Ta2Se3 [P21/m, #11] by r2SCAN meta-GGA -> intraband plasma frequency 2.01 eV, √⟨v_F²⟩ 2.89 ×10⁵ m/s, ρ_0 × λ 39.1 ×10⁻¹⁶ Ω m², minimum plasma frequency 1.39 eV, largest principal value of ω_p 2.74 eV, resistivity–mean free path product along the best axis 22.8 ×10⁻¹⁶ Ω m²
Sc5Rh [C2/m, #12] by r2SCAN meta-GGA -> principal EFG component V_zz at the Rh site -9.26 ×10²¹ V/m², EFG asymmetry (Rh) 0.23
MnIr3Al4 [Pmmm, #47] by r2SCAN meta-GGA -> N(E_F) with SOC 0.32 per eV per atom, cohesive energy E_c including the spin-orbit interaction 5.41 eV per atom
MnFe3Ir12 [P4/mmm, #123] by r2SCAN meta-GGA -> mean Bader basin volume V_Bader of Mn 8.9 Å³, mean Bader basin volume V_Bader of Fe 9.0 Å³, mean Bader basin volume V_Bader of Ir 15.4 Å³
LiZr3Ir4 [I4/mmm, #139] by r2SCAN meta-GGA -> L* value 76, CIE 1976 a* coordinate 3, CIE b* 2, chroma in the CIE L*a*b* colour space 4
Tl2Cu3AcF12 [R-3m, #166] by r2SCAN meta-GGA -> closest Cu–F contact distance 1.88 Å, closest Tl–F contact distance 2.58 Å, closest Ac–F contact distance 2.60 Å
C9H11FN6O2 [P-1, #2] by HSE06 hybrid DFT -> calculated direct band gap 4.23 eV, calculated SOC-corrected band gap 4.23 eV
Y3Pt3Zn [Cmcm, #63] by r2SCAN meta-GGA -> average Bader charge of Y 1.73 e, average Bader charge of Pt -1.77 e, average Bader charge of Zn 0.11 e
chalcopyrite CdGeAs2 [I-42d] by r2SCAN+rVV10 -> shear modulus 30.9 GPa, Young's modulus 79.8 GPa, Poisson's ratio σ 0.29, volumetric mass density 5.58 g cm⁻³, bulk modulus under hydrostatic loading 64.0 GPa, universal elastic anisotropy index 0.73; vs measured: shear modulus 29.5 GPa, Young's modulus 76.2 GPa, Poisson's ratio 0.32, density 5.6 g/cm³ (crystalline state), bulk modulus 70 GPa
TiPd5Au4 [C2/m, #12] by r2SCAN meta-GGA -> principal EFG component V_zz at the Ti site 1.74 ×10²¹ V/m², EFG asymmetry (Ti) 0.18, Ti quadrupolar coupling constant C_Q (absolute value) 10.4 MHz, Ti NQR frequency ν_NQR (highest line) 2.21 MHz
Ca2MgAsP [Cmc21, #36] by r2SCAN meta-GGA -> volume 24.3 Å^3/atom
La2Rh4PtSn3 [P-4m2, #115] by r2SCAN meta-GGA -> number of 5d electrons per platinum atom in filled states 9.0, centre of gravity of the occupied Pt 5d states with respect to the Fermi energy -3.03 eV, number of 5s electrons per tin atom in filled states 1.3, centre of gravity of the occupied Sn 5s states with respect to the Fermi energy -7.96 eV, number of 5p electrons per tin atom in filled states 2.6, centre of gravity of the occupied Sn 5p states with respect to the Fermi energy -3.14 eV